Computed values

- InGa2As3 [Cm]: DFT-PBE lattice parameter a 15.51 angstrom, lattice parameter b 4.163 angstrom, cell length c 9.951 angstrom, ρ 5.146 g/cc, avg. NN distance r_NN 2.524 angstrom, β (conventional cell) 105.9 deg
- hexagonal ordered InSe₀.₅S₀.₅ [P-6m2, #187], +1.6% biaxial strain in the (0001) plane: PBE+D3(BJ) calculated band gap 0.25 eV
- rhombohedral Cu₂Cd₃P₁₀ [R3m, #160], -0.5% uniaxial strain along [1-100]: WC hole effective mass m_h* harmonically averaged over directions 0.304 m_e
- monoclinic SnGe₄SeTe₄ [Cm, #8]: DFT-PBE calculated band gap 0.43 eV
- SOD-MgO, -3% biaxial strain in the (001) plane: DFT-PBE V/N 14.2 Å³ per atom; vs experiment: unstrained MgO (Fm-3m): volume 9.34 Å³/atom (diffraction)
- hexagonal Ba₂CuTe₃ [P-6, #174]: DFT-PBEsol enthalpy of formation -0.73 eV/atom
- tetragonal Mg₂LaTaN₄ [I-4m2, #119]: DFT-PBE conduction-band effective mass 0.23 m_e
- trigonal Ge₅C₇ [P3m1, #156]: MACE-MPA-0 (machine-learned potential) V/N 11.6 Å³ per atom
- α-PtO₂ [P-3m1, #164], +2.4% biaxial strain in the (0001) plane: PBE+D3(BJ) calculated E_g (direct) 1.850 eV
- cubic NiW₂ [Fm-3m, #225]: DFT-PBE enthalpy of formation 0.80 eV/atom
- GeS₂, 2D sheet: vdW-DF-cx E_vac − E_VBM 5.31 eV
- trigonal Ge₂SbGaTe₅ [P3m1, #156], +1% biaxial strain in the (0001) plane: rev-vdW-DF2 energy relative to the unstrained structure 1.066 meV per atom, average of the two in-plane principal stresses (tension taken as positive) 0.664 GPa
- trigonal Na₃BrI₂ [P-3m1, #164], +3% biaxial strain in the (0001) plane, other dimensions held: PBE0@PBE calculated band gap 4.98 eV
- wurtzite CdS, at 2 GPa: DFT-PBE lowest optical phonon frequency at Γ (imaginary shown as negative) 40.00 1/cm
- orthorhombic MgSeO₄ [Cmcm, #63], +3% biaxial strain in the (001) plane: HSE06@PBE calculated band gap 4.72 eV
- quartz-type GeO₂: DFT-PBEsol G_H 25.09 GPa, polycrystalline Young's modulus (Hill) 61.58 GPa, C11 56.63 GPa, C12 20.54 GPa, C13 23.60 GPa; vs experiment: C11 68.1 GPa (single crystal, Brillouin scattering), C12 22 GPa (single crystal, Brillouin scattering), C13 32 GPa (single crystal, Brillouin scattering); GeO2 (amorphous, vitreous): shear modulus 18.1 GPa (298 K), Young's modulus 43.3 GPa (298 K)